Q: What does r2SCAN meta-GGA give for orthorhombic TaW3Cu2 [Cmmm] (-3% [010] uniaxial strain)?
A: The length of lattice vector a is 3.314 Å, the b is 4.145 Å, the unit cell dimension c is 12.89 Å, the density is 16.12 g/cm3, the average nearest-neighbour interatomic distance is 2.642 Å and the minimum first-shell distance around Cu is 2.636 Å.

Q: What does r2SCAN+D3(BJ) give for C2H10N2O5 [P21212] (at 8 GPa)?
A: The length of lattice vector a is 7.580 Å, the b is 10.37 Å, the unit cell dimension c is 3.132 Å, the density is 1.918 g/cm3, the average nearest-neighbour interatomic distance is 1.094 Å and the minimum first-shell distance around C is 1.249 Å.
As measured, C2H10N2O5 (P21212) has a = 8.027, b = 10.298, c = 3.816 Å (diffraction, on the paper's own axes).

Q: What does HSE06 hybrid DFT give for Pb5MgSe3Te3 [P3m1] (-3% biaxial strain in the (11-20) plane)?
A: The length of lattice vector a is 4.330 Å, the unit cell dimension c is 21.08 Å, the density is 7.924 g/cm3, the average nearest-neighbour interatomic distance is 2.975 Å, the minimum first-shell distance around Pb is 2.989 Å and the largest Pb–ligand distance in the first coordination shell is 3.217 Å.

Task: estimate the r2SCAN meta-GGA result for IrPdGe [P4/nmm].
Answer: length of lattice vector a 3.894 Å, unit cell dimension c 6.248 Å, density 13.01 g/cm3, average nearest-neighbour interatomic distance 2.413 Å, minimum first-shell distance around Ir 2.469 Å and largest Ir–ligand distance in the first coordination shell 3.048 Å

Task: estimate the r2SCAN meta-GGA result for orthorhombic TaNbNi2Si2 [Pmn2_1] (under 12 GPa pressure).
Answer: length of lattice vector a 3.614 Å, b 6.097 Å, unit cell dimension c 6.917 Å, density 9.748 g/cm3, average nearest-neighbour interatomic distance 2.360 Å and minimum first-shell distance around Si 2.244 Å

Q: What does r2SCAN+rVV10 give for orthorhombic PbSnS2 [Amm2] (under biaxial strain of -0.5% in the (001) plane)?
A: The length of lattice vector a is 4.126 Å, the b is 4.081 Å, the unit cell dimension c is 11.68 Å, the density is 6.588 g/cm3, the average nearest-neighbour interatomic distance is 2.640 Å and the minimum first-shell distance around S is 2.525 Å.
Measurements on unstrained PbSnS2 (teallite, Pnma) find a density of 6.36 g/cm³ (measured specific gravity).

Q: What does r2SCAN meta-GGA give for orthorhombic La4RhAg3 [Pmm2]?
A: The length of lattice vector a is 4.076 Å, the b is 4.895 Å, the unit cell dimension c is 11.06 Å, the density is 7.387 g/cm3, the average nearest-neighbour interatomic distance is 2.957 Å and the largest La–ligand distance in the first coordination shell is 3.444 Å.

Task: estimate the r2SCAN meta-GGA result for triclinic Si6CSn4Ge [P1] (under biaxial strain of -0.5% in the (010) plane).
Answer: length of lattice vector a 5.606 Å, b 6.897 Å, unit cell dimension c 7.979 Å, density 4.514 g/cm3, average nearest-neighbour interatomic distance 2.275 Å and minimum first-shell distance around Sn 2.518 Å

Task: estimate the r2SCAN meta-GGA result for orthorhombic In8As3Sb5 [C222] (-2.4% [100] uniaxial strain).
Answer: length of lattice vector a 3.139 Å, b 8.052 Å, unit cell dimension c 32.37 Å, density 7.112 g/cm3, average nearest-neighbour interatomic distance 2.937 Å and minimum first-shell distance around As 2.817 Å

Q: What does r2SCAN meta-GGA give for orthorhombic Ba5ZnCd5 [Amm2] (under biaxial strain of +1% in the (001) plane)?
A: The length of lattice vector a is 11.67 Å, the b is 6.346 Å, the unit cell dimension c is 10.66 Å, the density is 5.529 g/cm3, the average nearest-neighbour interatomic distance is 3.277 Å and the minimum first-shell distance around Zn is 2.836 Å.

Task: estimate the HSE06+D3 result for triclinic C9H7P3 [P-1] (under biaxial strain of +1% in the (001) plane).
Answer: length of lattice vector a 4.282 Å, b 9.492 Å, unit cell dimension c 13.69 Å, density 1.274 g/cm3, average nearest-neighbour interatomic distance 1.234 Å and minimum first-shell distance around P 1.542 Å

Q: What does HSE06 hybrid DFT give for pyrochlore-type La2Zr2O7?
A: The length of lattice vector a is 10.78 Å, the density is 6.064 g/cm3, the average nearest-neighbour interatomic distance is 2.163 Å, the minimum first-shell distance around O is 2.098 Å and the largest O–ligand distance in the first coordination shell is 2.335 Å.
In the lab, it shows a = 10.786 Å (diffraction) and a density of 6.0941 g/cm³ (pyrochlore, ceramic, theoretical density from XRD cell, X-ray lattice parameter).

Task: estimate the r2SCAN meta-GGA result for HfZrNi2Ge2 [Pmn21].
Answer: length of lattice vector a 3.862 Å, b 6.522 Å, unit cell dimension c 7.294 Å, density 9.625 g/cm3 and average nearest-neighbour interatomic distance 2.511 Å

Q: What does HSE06 hybrid DFT give for orthorhombic Fr3KBr4 [Cmmm] (-1.5% [010] uniaxial strain)?
A: The length of lattice vector a is 10.38 Å, the b is 14.39 Å, the unit cell dimension c is 5.170 Å, the density is 4.420 g/cm3, the average nearest-neighbour interatomic distance is 3.542 Å and the minimum first-shell distance around K is 3.434 Å.

Q: What does DFT (PBEsol) give for tetragonal TiCoNi2 [P4/mmm] (under biaxial strain of -2% in the (001) plane)?
A: The length of lattice vector a is 3.432 Å, the unit cell dimension c is 3.706 Å, the density is 8.526 g/cm3, the average nearest-neighbour interatomic distance is 2.427 Å, the minimum first-shell distance around Ti is 2.427 Å and the largest Ti–ligand distance in the first coordination shell is 2.526 Å.

Task: estimate the HSE06 hybrid DFT result for orthorhombic LaTaN2O [Fmmm] (under biaxial strain of +1% in the (100) plane).
Answer: length of lattice vector a 7.842 Å, b 8.082 Å, unit cell dimension c 8.325 Å, density 9.161 g/cm3, average nearest-neighbour interatomic distance 2.147 Å and minimum first-shell distance around O 2.022 Å

Task: estimate the DFT (PBEsol) result for rhombohedral Fe4CoGa2 [R-3m].
Answer: length of lattice vector a 3.988 Å, unit cell dimension c 17.39 Å, density 8.771 g/cm3 and average nearest-neighbour interatomic distance 2.400 Å

Q: What does DFT (PBEsol) give for monoclinic CoRu5Sn6 [C2/m] (under biaxial strain of -2.4% in the (001) plane)?
A: The length of lattice vector a is 10.61 Å, the b is 8.424 Å, the unit cell dimension c is 5.585 Å, the density is 9.503 g/cm3, the average nearest-neighbour interatomic distance is 2.616 Å and the minimum first-shell distance around Ru is 2.563 Å.

Q: What does r2SCAN meta-GGA give for tetragonal Au5Zn3 [P4/mmm] (under biaxial strain of +0.5% in the (001) plane)?
A: The length of lattice vector a is 3.254 Å, the unit cell dimension c is 12.21 Å, the density is 15.17 g/cm3, the average nearest-neighbour interatomic distance is 2.699 Å, the minimum first-shell distance around Au is 2.678 Å and the largest Au–ligand distance in the first coordination shell is 3.254 Å.

Q: What does DFT (PBEsol) give for cubic MgScPdNi [F-43m]?
A: The length of lattice vector a is 6.292 Å, the density is 6.250 g/cm3 and the average nearest-neighbour interatomic distance is 2.725 Å.

Task: estimate the r2SCAN meta-GGA result for orthorhombic HfTi2C [Cmmm].
Answer: length of lattice vector a 4.607 Å, b 8.771 Å, unit cell dimension c 3.090 Å, density 7.613 g/cm3 and average nearest-neighbour interatomic distance 2.147 Å

Q: What does r2SCAN meta-GGA give for monoclinic MgZnSSe [P2/m] (under 9 GPa pressure)?
A: The length of lattice vector a is 6.256 Å, the b is 3.607 Å, the unit cell dimension c is 6.263 Å, the density is 5.005 g/cm3 and the average nearest-neighbour interatomic distance is 2.531 Å.

Q: What does DFT (PBEsol) give for monoclinic Si4C3Ge [Pm]?
A: The length of lattice vector a is 5.408 Å, the b is 3.191 Å, the unit cell dimension c is 5.785 Å, the density is 3.676 g/cm3, the average nearest-neighbour interatomic distance is 1.951 Å and the lattice parameter β (conventional cell) is 90.32 degrees.

Task: estimate the r2SCAN meta-GGA result for Ti2SnN [P63/mmc] (-1% biaxial strain in the (0001) plane).
Answer: length of lattice vector a 3.126 Å, unit cell dimension c 13.59 Å, density 6.596 g/cm3, average nearest-neighbour interatomic distance 2.316 Å, minimum first-shell distance around N 2.114 Å and largest N–ligand distance in the first coordination shell 2.114 Å

Q: What does r2SCAN meta-GGA give for tetragonal Ti4RuCo4Ni [P4/mmm] (under biaxial strain of -1.5% in the (001) plane)?
A: The length of lattice vector a is 2.970 Å, the unit cell dimension c is 14.05 Å, the density is 7.862 g/cm3, the average nearest-neighbour interatomic distance is 2.500 Å, the minimum first-shell distance around Ru is 2.617 Å and the largest Ru–ligand distance in the first coordination shell is 2.985 Å.

Task: estimate the HSE06 hybrid DFT result for Pb4Sn3S6Se [Cm] (-1% uniaxial strain along [010]) (remark: doubtful: the cells may differ in a second way, such as a distortion that only some of them made, so their differences needn't come from the stated change).
Answer: length of lattice vector a 14.23 Å, unit cell dimension c 12.60 Å, minimum first-shell distance around Pb 2.817 Å, largest Pb–ligand distance in the first coordination shell 3.210 Å and mean transverse normal strain 0.467 %

Task: estimate the DFT (PBEsol) result for orthorhombic CoNiCu3 [Fmm2] (ordered, space group I4mm).
Answer: length of lattice vector a 3.508 Å, b 3.513 Å, unit cell dimension c 17.74 Å, density 9.367 g/cm3 and average nearest-neighbour interatomic distance 2.452 Å

Task: estimate the HSE06 hybrid DFT result for α-WO3 [P4/nmm].
Answer: length of lattice vector a 5.299 Å, unit cell dimension c 3.957 Å and density 6.929 g/cm3
In the lab, WO3 (P4/nmm) shows a = 5.303, c = 3.935 Å (diffraction). In the lab, WO3 (P21/c) shows a density of 7.27 g/cm³.

Task: estimate the r2SCAN meta-GGA result for tetragonal VIr3Ga2 [P4/mmm] (under 5 GPa pressure).
Answer: length of lattice vector a 2.837 Å, unit cell dimension c 10.09 Å, density 15.69 g/cm3, average nearest-neighbour interatomic distance 2.609 Å and average of the 12 shortest interatomic distances from the V site 2.710 Å

Task: estimate the r2SCAN meta-GGA result for monoclinic BaBiO3 [C2/m] (+3% [001] uniaxial strain).
Answer: length of lattice vector a 10.71 Å, b 6.086 Å, unit cell dimension c 6.401 Å, density 7.793 g/cm3, average nearest-neighbour interatomic distance 2.275 Å and minimum first-shell distance around Bi 2.129 Å
When BaBiO3 (perovskite, C2/m) is measured, a = 4.354 Å (pseudo-cubic cell parameter of monoclinic crystal, powder x-ray diffraction, on the paper's own axes). When unstrained BaBiO3 (orthorhombic) is measured, the density is 7.88 g/cm³.

Task: estimate the r2SCAN meta-GGA result for rhombohedral Ga4BP4Sb [R3m].
Answer: length of lattice vector a 3.832 Å, unit cell dimension c 47.41 Å, density 4.425 g/cm3 and average nearest-neighbour interatomic distance 2.325 Å

Q: What does DFT (PBEsol) give for tetragonal CrPt5As [P4/mmm]?
A: The length of lattice vector a is 3.901 Å, the unit cell dimension c is 7.105 Å, the density is 16.93 g/cm3 and the average nearest-neighbour interatomic distance is 2.595 Å.